First-principles data

Compound, Space group, System, Method, Remark, Result, experiment
monoclinic C2P2O6S2, #15, at 6 GPa, HSE06+D3(BJ), -, electron effective mass 1.04 m_0, -
K2TeI6, R-3, -, HSE06+D3, -, calculated min. direct gap 2.493 eV; Voigt–Reuss–Hill shear modulus 3.52 GPa; VRH Young's modulus 9.38 GPa; elastic modulus C11 15.47 GPa; elastic modulus C12 7.65 GPa; elastic modulus C13 6.67 GPa, -
Ba2Ga2O5, Ima2, on the lattice of Ba2In2O5, DFT-HSE06, -, calculated electronic band gap 1.90 eV, -
orthorhombic Rb3NbSe2Te2, #42, -, PBEsol+D3(BJ), -, hole effective mass (harmonic mean over directions) 0.824 m_0, -
tetragonal ZrTiFe2Ir2Ga2, #115, -, DFT-HSE06, -, calculated electronic band gap 1.29 eV, -
tetragonal NbCo4Ge5, #123, -, PBEsol+DMFT, -, largest long-lived d-shell local moment in the paramagnetic state 0.348 Bohr magnetons; largest instantaneous d-shell moment m_inst 1.686 Bohr magnetons; quasiparticle mass enhancement 1.456, -
monoclinic PtNb2Te6, #12, -, DFT (LDA), "doubtful: the k-mesh, or the interpolation on it, may be too coarse", D(E) averaged from about 0.2 eV below to about 0.2 eV above EF 0.545 states/eV per atom, -
1T-PdSe2, -, started as octahedral (1T), rVV10, -, V/N 21.1 Å3/atom, PdSe2 (Pbca): volume 21.20 Å³/atom (diffraction)
monoclinic TaW3S4Te4, #6, -, r2SCAN+D3(BJ), -, mean W-site bond distance (CN = 6) 2.574 Å, -
CrRh6Au, P4/mmm, -, DFT-r2SCAN, -, D(E) averaged from about 0.2 eV below to about 0.2 eV above EF 1.028 states/eV per atom; near-EF spin polarization 24.83 %; Voigt–Reuss–Hill shear modulus 122.7 GPa; VRH Young's modulus 313.5 GPa; elastic modulus C11 351.7 GPa; elastic modulus C12 185.5 GPa, -
rhombohedral AuVS2, #166, -, PBEsol+DMFT, -, calculated electronic band gap 0.00 eV, -
tetragonal La2Pd2Tl, #127, at 4.5 GPa, optB88-vdW, -, calculated electronic band gap 0.00 eV, -
ZrMoSnSe6, P3m1, -, MGGAC, -, calculated electronic band gap 0.00 eV, -
trigonal Ga7AlTe3Se5, #156, at 2 GPa, HSE06+D3, -, V/N 25.3 Å3/atom, -
tetragonal LuTi2Ir2, #139, -, DFT-PBEsol, -, wavenumber of the lowest-lying optical phonon at the Brillouin zone centre (negative if imaginary) 66.83 cm⁻¹, -
hexagonal LuHI2, #194, +1.6% uniaxial strain along [11-20], vdW-DF-cx, -, calculated electronic band gap 2.82 eV, -